First-principles data

crystal  symmetry  case  theory  average volume per atom [Å3/atom]  measured
Cr$_{2}$CN  P-6m2  -4.5% uniaxial deformation along [0001]  DFT (PBE)  8.0  -
Pb$_{2}$LuAsO$_{6}$  P4/mmm  at p = 5 GPa  DFT (PBEsol)  12.9  -
magnesium chromite  Cmc2$_{1}$  +0.5% uniaxial deformation along [001]  rigid-ion Morse (force field)  9.6  unstrained MgCr2O4 (Fd-3m): volume = 10.33 Å³/atom (diffraction)
Au$_{2}$Cs$_{2}$I$_{3}$Cl$_{3}$  Fmm2  -  DFT (PBE)  39.3  -